Calculations on Li4TiO4 [Cmcm] (-1% uniaxial strain along [001]) with GGA-PBE yield a lattice parameter a of 7.986 Å, a cell parameter along the b axis of 7.473 Å, a unit-cell parameter c of 6.110 Å, a crystallographic density Dx of 2.543 g/cm^3, an average distance from each atom to its closest neighbor of 1.892 Å and a smallest first-neighbour distance of titanium of 1.836 Å.
With GGA-PBEsol, we obtain for Sr2CoVO6 [P4/mmm] a lattice parameter a of 3.805 Å, a unit-cell parameter c of 7.542 Å, a crystallographic density Dx of 5.796 g/cm^3 and an average distance from each atom to its closest neighbor of 2.025 Å.
Calculations on Ru2GeSi [P2_1, No. 4] (under uniaxial strain of +1.6% in the [001] direction) with GGA-PBEsol yield a lattice parameter a of 4.726 Å, a cell parameter along the b axis of 4.738 Å, a unit-cell parameter c of 4.846 Å, a crystallographic density Dx of 9.269 g/cm^3, an average distance from each atom to its closest neighbor of 2.412 Å and a smallest first-neighbour distance of ruthenium of 2.397 Å.
Calculations on MgGeTi2O6 [R3] with GGA-PBE yield a lattice parameter a of 5.196 Å, a unit-cell parameter c of 14.46 Å, a crystallographic density Dx of 4.253 g/cm^3 and an average distance from each atom to its closest neighbor of 1.940 Å.
Calculations on GeC5Si2 [Cm, No. 8] with r²SCAN yield a lattice parameter a of 9.864 Å, a cell parameter along the b axis of 2.990 Å, a unit-cell parameter c of 5.222 Å, a crystallographic density Dx of 4.128 g/cm^3, an average distance from each atom to its closest neighbor of 1.745 Å and a conventional-cell β of 99.39 degrees.
Calculations on Sc3InAlN5 [R3m] (+3% biaxial strain in the (0001) plane) with GGA-PBEsol yield a lattice parameter a of 3.233 Å, a unit-cell parameter c of 37.81 Å, a crystallographic density Dx of 5.046 g/cm^3, an average distance from each atom to its closest neighbor of 2.231 Å, a smallest first-neighbour distance of nitrogen of 2.156 Å and a longest N bond length in the first coordination shell of 2.346 Å.
Calculations on magnesium metagermanate (MgGeO3) [I4/mcm, No. 140] (under 7.5 GPa pressure) with GGA-PBE yield a lattice parameter a of 5.106 Å, a unit-cell parameter c of 7.327 Å, a crystallographic density Dx of 5.040 g/cm^3, an average distance from each atom to its closest neighbor of 1.932 Å, a smallest first-neighbour distance of magnesium of 2.209 Å and a longest Mg bond length in the first coordination shell of 2.209 Å. Experiment gives MgGeO3 (ilmenite, R-3) at ambient pressure a density of 4.97 g/cm³.
With r²SCAN, we obtain for TaNbMoP3 [Amm2, No. 38] (under uniaxial strain of -2% in the [100] direction) a lattice parameter a of 6.400 Å, a cell parameter along the b axis of 3.317 Å, a unit-cell parameter c of 17.30 Å, a crystallographic density Dx of 8.368 g/cm^3, an average distance from each atom to its closest neighbor of 2.482 Å and a smallest first-neighbour distance of niobium of 2.508 Å.
With r²SCAN, we obtain for TaWN2 [P3m1] (+1% uniaxial strain along [0001]) a lattice parameter a of 3.038 Å, a unit-cell parameter c of 6.234 Å, a crystallographic density Dx of 13.09 g/cm^3, an average distance from each atom to its closest neighbor of 1.976 Å, a smallest first-neighbour distance of tantalum of 1.985 Å and a longest Ta bond length in the first coordination shell of 2.080 Å.
With GGA-PBE, we obtain for HfFeP [Pnma, No. 62] a lattice parameter a of 6.238 Å, a cell parameter along the b axis of 3.730 Å and a unit-cell parameter c of 7.023 Å. Experiment gives it a = 6.247, b = 3.718, c = 7.137 Å (on the paper's own axes).
With GGA-PBEsol, we obtain for a sheet of Bi3SbSe6 (-1% uniaxial strain in its plane, at right angles to a shortest lattice vector) a lattice parameter a of 4.095 Å, a cell parameter along the b axis of 7.009 Å, an average distance from each atom to its closest neighbor of 2.843 Å, a thickness excluding van der Waals radii of 6.994 Å, a smallest first-neighbour distance of selenium of 2.728 Å and a longest Se bond length in the first coordination shell of 3.070 Å.
With r²SCAN, we obtain for In3Cu5O4 [Cm, No. 8] (under 1.5 GPa pressure) a lattice parameter a of 5.888 Å, a cell parameter along the b axis of 6.156 Å, a unit-cell parameter c of 10.27 Å, a crystallographic density Dx of 6.477 g/cm^3, an average distance from each atom to its closest neighbor of 1.917 Å and a smallest first-neighbour distance of copper of 1.784 Å.
With GGA-PBEsol, we obtain for Fe3Pt4Ni5 [Amm2, No. 38] (biaxial ε∥ = +1.5%, (010) plane) a lattice parameter a of 3.722 Å, a cell parameter along the b axis of 15.40 Å, a unit-cell parameter c of 5.277 Å, a crystallographic density Dx of 13.63 g/cm^3, an average distance from each atom to its closest neighbor of 2.531 Å and a smallest first-neighbour distance of nickel of 2.470 Å.
With GGA-PBEsol, we obtain for TaNb2C3 [R32, No. 155] (under uniaxial strain of +3% in the [0001] direction) a lattice parameter a of 5.211 Å, a unit-cell parameter c of 8.836 Å, a crystallographic density Dx of 9.657 g/cm^3, an average distance from each atom to its closest neighbor of 2.274 Å, a smallest first-neighbour distance of niobium of 2.273 Å and a longest Nb bond length in the first coordination shell of 2.284 Å.
Calculations on In3Ga2As5 [Cm, No. 8] (biaxial ε∥ = -3%, (100) plane) with GGA-PBE yield a lattice parameter a of 14.13 Å, a cell parameter along the b axis of 4.120 Å, a unit-cell parameter c of 10.09 Å, a crystallographic density Dx of 5.470 g/cm^3, an average distance from each atom to its closest neighbor of 2.512 Å and a smallest first-neighbour distance of arsenic of 2.444 Å.
With GGA-PBE, we obtain for MnP-type nickel monosilicide (biaxial ε∥ = +2%, (001) plane) a lattice parameter a of 5.301 Å, a cell parameter along the b axis of 3.405 Å, a unit-cell parameter c of 5.538 Å, a crystallographic density Dx of 5.766 g/cm^3, an average distance from each atom to its closest neighbor of 2.303 Å and a smallest first-neighbour distance of nickel of 2.303 Å. Experiment gives NiSi (Pnma) a = 5.186, b = 3.331, c = 5.625 Å (powder X-ray diffraction, on the paper's own axes). Experiment gives unstrained NiSi (B31 (MnP type), Pnma) a density of 5.86 g/cm³.
Calculations on a sheet of Sn2NBr with GGA-PBE yield a lattice parameter a of 3.682 Å, a cell parameter along the b axis of 4.742 Å, an average distance from each atom to its closest neighbor of 2.386 Å, a thickness excluding van der Waals radii of 8.629 Å, a smallest first-neighbour distance of nitrogen of 2.228 Å and a longest N bond length in the first coordination shell of 2.290 Å.
Calculations on NbWO5 [I4mm] with GGA-PBEsol yield a lattice parameter a of 5.241 Å, a unit-cell parameter c of 9.330 Å, a crystallographic density Dx of 4.622 g/cm^3, an average distance from each atom to its closest neighbor of 1.873 Å, a smallest first-neighbour distance of niobium of 1.902 Å and a longest Nb bond length in the first coordination shell of 1.936 Å.
Calculations on SnSi2Ge3 [Imm2, No. 44] (under uniaxial strain of -2% in the [010] direction) with GGA-PBEsol yield a lattice parameter a of 4.047 Å, a cell parameter along the b axis of 11.88 Å, a unit-cell parameter c of 5.770 Å, a crystallographic density Dx of 4.704 g/cm^3, an average distance from each atom to its closest neighbor of 2.416 Å and a smallest first-neighbour distance of tin of 2.593 Å.
Calculations on Mo2Re2S7Se [P3m1, No. 156] (biaxial ε∥ = +3%, (0001) plane) with PBE+D3(BJ) yield a lattice parameter a of 3.240 Å, a unit-cell parameter c of 23.78 Å, a crystallographic density Dx of 6.666 g/cm^3, an average distance from each atom to its closest neighbor of 2.416 Å, a smallest first-neighbour distance of selenium of 2.566 Å and a longest Se bond length in the first coordination shell of 2.566 Å.
With r²SCAN, we obtain for WMoO6 [Imma, No. 74] (biaxial ε∥ = +3%, (001) plane) a lattice parameter a of 7.711 Å, a cell parameter along the b axis of 7.712 Å, a unit-cell parameter c of 7.842 Å, a crystallographic density Dx of 5.352 g/cm^3, an average distance from each atom to its closest neighbor of 1.841 Å and a smallest first-neighbour distance of tungsten of 1.751 Å.
Calculations on HfZr2TiN4 [P2/m, No. 10] (biaxial ε∥ = +1.2%, (001) plane) with r²SCAN yield a lattice parameter a of 5.551 Å, a cell parameter along the b axis of 3.216 Å, a unit-cell parameter c of 5.477 Å, a crystallographic density Dx of 8.394 g/cm^3, an average distance from each atom to its closest neighbor of 2.237 Å and a smallest first-neighbour distance of nitrogen of 2.216 Å.
Calculations on DyNiP [P6_3/mmc, No. 194] with GGA-PBE yield a lattice parameter a of 3.897 Å and a unit-cell parameter c of 15.38 Å.
With GGA-PBEsol, we obtain for HgCd3S2Se2 [P3m1, No. 156] (biaxial ε∥ = +3%, (0001) plane) a lattice parameter a of 4.353 Å, a unit-cell parameter c of 13.41 Å, a crystallographic density Dx of 5.734 g/cm^3, an average distance from each atom to its closest neighbor of 2.595 Å, a smallest first-neighbour distance of mercury of 2.571 Å and a longest Hg bond length in the first coordination shell of 2.606 Å.